Simulation summary

Compound; Space group; Case; Theory; Remark; Result; lab value
cubic sodium metaniobate (NaNbO3); Pm-3m; -; hybrid DFT (HSE06); -; cell volume per atom 12.1 Å^3/atom; volume = 12.24 Å³/atom (diffraction)
(100) tetragonal CaFeC surface; P4/nmm; film thickness 12.0 Å; DFT-PBEsol; -; γ_surf 1.66 J/m2; -
FeRhAl2; P4/mmm; (110) surface, 4.1 Å film; DFT (r2SCAN); -; "mean nearest-neighbour distance 2.474 Å; slab thickness between the outermost nuclei 2.442 Å; smallest interatomic separation 2.472 Å"; -
(001) monoclinic In3Se2S2 surface; C2/m; film thickness 19.9 Å; r2SCAN+SOC; -; workfunction 4.64 eV; -
(010) orthorhombic MgY3Pd2CuAl2 surface; Amm2; film thickness 18.5 Å; vdW-DF-C09; -; workfunction 2.63 eV; -
monoclinic nickel tungsten oxide (NiWO4); P2/c; (110) facet, film thickness 3.5 Å; DFT-PBEsol; not the ground state; ionization potential 6.57 eV; -
(10-10) rhombohedral Mg3VRh4 surface; R-3m; film thickness 6.2 Å; rev-vdW-DF2; -; workfunction 4.09 eV; -
Cs2AlH5; P4/mmm; -; DFT (LDA); -; incompressibility 24 GPa; -
orthorhombic Cd5Hg3Se2Te6; Pmm2; Sb atom occupying a Te lattice site (site 2 of 4), site fraction 1/12; AM05; doubtful; "total spin magnetic moment of the cell 0.319 μB; largest atomic spin magnetic moment 0.039 μB"; -
monoclinic Y3Cu9ZnGa5; C2/c; large pair separation; hybrid DFT (HSE06); -; DOS within ~0.4 eV of EF 0.389 states/eV per atom; -
NaCl-type stannous selenide; -; Be atom occupying a Sn lattice site, site fraction 1/27; r2SCAN+rVV10; doubtful: it includes the strain energy of another functional's geometry; substitution energy E_sub 0.48 eV; -
orthorhombic Mn6Co5Ni; Immm; -; BEEF-vdW; -; magnetic moment 2.11 Bohr magnetons per atom; -